Simulation summary

formula, space group, system, functional, remark, result, experiment
PbSnSeTe, R3m, "substitutional Bi impurity at the Pb site, with 14.3% bismuth", revTPSS, -, calculated energy separation between the highest filled and lowest empty states 0.000 eV, -
MgZnO₂, P3m1, "neutral O monovacancy (next to 4 Zn), cell size N_atoms = 32", PBE, -, calculated largest eigenvalue gap in the neighborhood of the Fermi level 1.947 eV; calculated energy separation between the highest filled and lowest empty states 1.947 eV, "Mg0.5Zn0.5O (alloy): band gap 4.5 eV (film, metastable solid solution)"
TaSiC₂, P6₃mc, -, PBE, -, "near-Fermi-level density of states (DOS, window half-width ≈ 0.4 eV) 0.353 states/eV per atom", -
Li₂AgSb (100) surface, Cmcm, film 8.1 angstroms in thickness, SCAN, doubtful: it includes the strain energy of another functional's geometry, surface energy γ 0.42 J/m², -
IrCo3Si4, R3, -, PBEsol0, -, calculated energy separation between the highest filled and lowest empty states 0.000 eV, -
zinc metasilicate (ZnSiO₃), C2/m, "(100) surface, film 17.8 angstroms in thickness", AM05, doubtful: it includes the strain energy of another functional's geometry, surface energy γ 1.85 J/m², -
reidite (zirconium(IV) silicate), I4₁/a, "neutral Si antisite on the Zr site, cell size N_atoms = 24", r2SCAN, -, calculated largest eigenvalue gap in the neighborhood of the Fermi level 3.846 eV; calculated energy separation between the highest filled and lowest empty states 3.846 eV, undoped ZrSiO4 (phase not stated): band gap 6.5 eV (approximate)
marcasite chromium diantimonide (001) surface, -, film 4.7 angstroms in thickness, r2SCAN, not the ground state, "near-Fermi-level density of states (DOS, window half-width ≈ 0.2 eV) 0.379 states/eV per atom; degree of spin polarisation around E_F 39.26 %; maximum local spin moment 3.736 Bohr magnetons", -
3R-molybdenum(IV) telluride, R3m, -, HSE06@PBE, -, calculated E_g (direct) 1.566 eV, "MoTe2 (P63/mmc): smallest direct gap 1.06 eV (roughly, as the A exciton's energy, at an unstated temperature, by spectroscopic ellipsometry, on exfoliated multilayer flakes)"
cobalt disilicide (CoSi₂), -, "thin film exposing the (111) face, thickness ≈ 9 Å, W substituted for the outermost Si", PBE, -, magnetic moment 0.14 μ_B/atom, -
Ba₃SrF₄Cl₄, I4mm, -, HSE06@PBE, -, calculated band gap E_g 6.92 eV, -
Pt2SSe3, P3m1, "Sb substituting for Se (site 3 of 3), 16.7% Sb", LDA, -, "near-Fermi-level density of states (DOS, window half-width ≈ 0.4 eV) 0.273 states/eV per atom", -
BaPb₂Zn₃O₆, C2, -, MACE-MPA-0 (machine-learned potential), -, isotropic shear modulus μ (Hill approximation) 22.74 GPa; E_Hill 62.26 GPa; max. Γ phonon freq. (computed cell) 529.6 1/cm; Poisson's ratio (Voigt–Reuss–Hill average) 0.369; v_L (polycrystal) 3.957 km/s; transverse elastic wave velocity in the polycrystal 1.805 km/s, -
half-Heusler TiPtGe, -, "neutral Ti interstitial, 48-atom simulation cell, with respect to the elemental phases", PBEsol, -, formation energy 1.08 eV, -
simple cubic germanium, -, "neutral Ge vacancy, 32-atom simulation cell, with respect to the elemental phases", LDA, doubtful, formation energy 0.73 eV, "Ge (Fd-3m): vacancy formation energy 2 eV (from quenched-in acceptor attributed to vacancy, quenching)"
Ba₂HfZrO₆, Fm3̄m, -, PBEsol, -, cell length a 8.330 Å, -
rock-salt PbSe, Fm-3m, "(001) surface, 15.3 Å film", PBEsol, -, ionization potential (IP) 4.44 eV, -
Ni3Zn2Ga, P4/mmm, -, MACE-MPA-0 (machine-learned potential), -, lowest optical-branch frequency at the BZ center (negative for an imaginary mode) 102.2 1/cm, -
YAgF₄, R3̄m, "neutral F monovacancy (1-fold site), cell size N_atoms = 24", PBE, -, net spin magnetization integrated over the cell 0.969 Bohr magnetons; maximum local spin moment 0.113 Bohr magnetons, -
GeSiO₄ (010) surface, Cmmm, film 9.2 angstroms in thickness, r2SCAN, -, surface energy γ 1.39 J/m², -
Sn₂ZnO₃, P2₁/m, "2D slab, 1-layer", r²SCAN+D3(BJ), doubtful: it relaxed to a cell whose proportions differ from the given one's by over 8%, calculated E_g (direct) 2.672 eV, -
BeSnAs2, R3m, "(11-20) surface, 8.0 Å film", LDA, -, electron affinity 4.79 eV, -
Sn2GeSiO8, Cmm2, -, HSE06@PBE, -, calculated E_g (direct) 3.314 eV, -
Ru₂Ni₂Cu, C2/m, -, PBEsol, -, shortest interatomic distance 2.465 Å, -